Computed values

Calculations on Y3SbP2 (Immm) with DFT (PBEsol) yield an E_f of -1.46 eV/atom.

Calculations on ordered Zr0.2Ti0.8N (No. 87) with PET-OMat-S (machine-learned potential) yield an average volume per atom of 10.2 A^3/atom.

Calculations on the (100) facet of NaCuSe (sodium copper selenide) (No. 129) (film 4.0 angstroms in thickness) with revPBE yield an electron affinity (EA) of 2.48 eV.

With DFT (PBEsol), we obtain for the (10-10) surface of PdCrSb2 (P-3m1) (3.5 Å film) a theoretical electronic band gap of 0.00 eV.

With rev-vdW-DF2, we obtain for the (001) facet of PtGe2 (platinum germanide) (No. 58) (film 7.3 angstroms in thickness) (remark: doubtful: it includes the strain energy of another functional's geometry) a surface energy per unit area of 1.22 J m⁻².

With PBE+D3(BJ), we obtain for a sheet of 3R-MoSSe (R3m) (3 layers) (remark: doubtful) an E_vac − E_VBM of 5.85 eV.

Calculations on rutile TiO2 ((001) biaxial strain, ε∥ = -1.2%) with DFT (PBEsol) yield a cell parameter a of 4.539 Å and a c lattice constant of 2.967 Å. Experimentally, unstrained TiO2 (rutile, P42/mnm) has a = 4.593 Å.

With r2SCAN+rVV10, we obtain for YSc4AlIn2N8 (Pm) (remark: doubtful: it includes the strain energy of another functional's geometry) a mixing enthalpy with respect to Pm YSc4In3N8 and Pm YSc4Al3N8 of 10.94 meV/atom.

With HSE06@PBE, we obtain for Mo1 Se1 Te1 (No. 160) (remark: doubtful: differences from other cells or methods may come from unequal k-meshes, smearings or other settings) a theoretical max. energy gap near EF of 1.036 eV and a theoretical occupied-unoccupied gap of 1.036 eV.

Calculations on the (110) facet of cubic AlP (film 15.5 angstroms in thickness) with DFT (PBEsol) yield an electron affinity (EA) of 4.62 eV.

Calculations on the (001) facet of α-ZrSi (film 5.3 angstroms in thickness) with SevenNet-0 (machine-learned potential) yield a surface energy per unit area of 2.04 J m⁻².

Calculations on SrCu2Ge2 (strontium copper germanide) (No. 139) with optB88-vdW yield a density of electronic states g(E) within roughly 0.2 eV on either side of the Fermi level of 0.311 states/eV per atom.

Calculations on a (111) surface slab of intermetallic LuGa3 (about 10 Å thick, with thallium in place of the outermost gallium) with DFT (PBE) yield a WF of 3.96 eV.

Calculations on MgZn2Cd3O6 (magnesium zinc cadmium oxide) (No. 156) with MACE-MPA-0 (machine-learned potential) yield a bulk elastic modulus of 101 GPa.

Calculations on a (11-20) surface slab of KBiS2 (potassium bismuth sulfide) (about 10 Å thick, with sodium in place of the outermost potassium) with WC yield an E_vac − E_VBM of 4.69 eV.

Calculations on Ge3C (P-4m2) with GFN1-xTB (tight binding) yield a polycrystalline transverse sound velocity of 2.993 km/s and a Debye temperature ΘD from the average sound velocity of 377.3 K.

With DFT (PBEsol), we obtain for HfTa2NbC4 (hafnium tantalum niobium carbide) (No. 12) a bulk elastic modulus of 314 GPa.

Calculations on LaYO3 (P-3m1) with DFT (PBEsol) yield a cell parameter a of 3.776 Å and a c lattice constant of 11.82 Å.

Calculations on Ba2ZrSnO6 (barium zirconium tin oxide) (No. 123) with HSE06@PBE yield a theoretical max. energy gap near EF of 3.977 eV and a theoretical occupied-unoccupied gap of 3.977 eV. Measurements on BaZr0.5Sn0.5O3 (alloy, Pm-3m) find a band gap of 4.2 eV (UV-vis diffuse reflectance at room temperature).

With LAK, we obtain for stishovite (SiO2) (No. 136) a theoretical electronic band gap of 6.62 eV. Measurements on SiO2 (P42/mnm) find an optical gap of 8.75 eV (single crystal, 290 K, optical absorption threshold).

With PET-OMat-S (machine-learned potential), we obtain for Nb3B2 (P4/mbm) an average volume per atom of 12.9 A^3/atom.

With HSE06@PBE, we obtain for the (010) facet of ordered Ga0.75Al0.25As (No. 8) (film 4.1 angstroms in thickness) a theoretical electronic band gap of 2.54 eV. Experiment gives Ga0.75Al0.25As (alloy, F-43m) a band gap of 1.81 eV (film, 300 K, direct, reflectivity).

Calculations on B substituting for N in rock-salt ZrN (Fm-3m) (1 in 16) with r2SCAN meta-GGA (remark: doubtful) yield an energy of substitution of 2.14 eV.

With revPBE, we obtain for the (010) facet of Al5InAs6 (aluminum indium arsenide) (No. 8) (film 12.2 angstroms in thickness) an electron affinity (EA) of 4.04 eV.

With DFT (PBE), we obtain for neutral V(O) (next to 2 Mg and 4 Ni) in MgNiO2 (magnesium nickel oxide) (No. 12) (cell size N_atoms = 24) (remark: doubtful) a theoretical max. energy gap near EF of 0.683 eV and a theoretical occupied-unoccupied gap of 0.683 eV.

With DFT (PBEsol), we obtain for the (110) facet of intermetallic Pd2LiBi (No. 225) (film 9.1 angstroms in thickness) a WF of 4.03 eV.

With DFT (PBEsol), we obtain for the (010) facet of ordered In0.5Ga0.5N (No. 8) (film 6.7 angstroms in thickness) an electron affinity (EA) of 4.64 eV.

Calculations on the (110) facet of intermetallic ScTaFe (No. 69) (film 6.8 angstroms in thickness) with DFT (PBEsol) (remark: doubtful) yield a density of electronic states g(E) within roughly 0.2 eV on either side of the Fermi level of 1.343 states/eV per atom.

Calculations on chalcopyrite AgInTe2 with DFT (PBEsol) yield a bulk elastic modulus of 45 GPa. In the lab, it shows a bulk modulus of 29.6 GPa (chalcopyrite).

Calculations on ordered Na0.5Li0.5Cl (No. 123) with DFT-LDA yield a G_VRH of 22.07 GPa, a Hill-averaged Young's modulus of 55.04 GPa, a mixing enthalpy with respect to Fm-3m LiCl and Fm-3m NaCl of 40.69 meV/atom, a VRH Poisson's ratio of 0.247, a polycrystalline longitudinal sound velocity of 5.347 km/s and a polycrystalline transverse sound velocity of 3.099 km/s.

With DFT (PBE), we obtain for a neutral H interstitial in rock-salt SrS (Fm-3m) (32-atom cell) a maximum atomic displacement in the host lattice of 0.063 Å.

Calculations on ε-Cu3Sn (Pmmn) with DFT-LDA yield an E_f of -0.01 eV/atom. Experimentally, Cu3Sn (Pmmn) has a formation enthalpy of -32.8 kJ/mol (orthorhombic Cu3Ti type).